Calculated properties

r2SCAN+D3(BJ) run on hexagonal AlC2Nb3 (P6_3/mmc, hexagonal) finished: density of states within about 0.4 eV of the Fermi level = 0.253 states/eV per atom
DFT (PBE) run on orthorhombic copper germanium selenide (Imm2, orthorhombic) finished: volume = 22.5 Å³/atom; vs expt.: Cu2GeSe3 (Cc): volume = 21.48 Å³/atom (293 K, diffraction)
PBE+D3(BJ) run on rhombohedral GeO6SnZn2 (R3, rhombohedral), neutral Li_i center, 40-atom cell, μ_i = μ_i(pure element) (remark: doubtful: it includes the strain energy of another functional's geometry) finished: formation energy = -0.79 eV
DFT (LDA) run on tetragonal Al4Ni3Pt(1 1 0) (P4/mmm, tetragonal), thickness t = 8.2 Å finished: work function = 4.77 eV
DFT (PBEsol) run on In2STe, 2D slab finished: formation energy = -0.38 eV/atom
DFT (PBE) run on scheelite-type lead tungstate(0 0 1) (I4_1/a, tetragonal), thickness t = 11.9 Å finished: ionization energy = 7.17 eV
DFT (PBE) run on trigonal CaSb2Zn2(10-11) (P-3m1, trigonal), thickness t = 3.5 Å finished: ionization energy = 4.31 eV
MACE-MPA-0 (machine-learned potential) run on trigonal Bi2NiPd (P-3m1, trigonal) (remark: without LO-TO splitting) finished: highest zone-center phonon frequency = 161 cm-1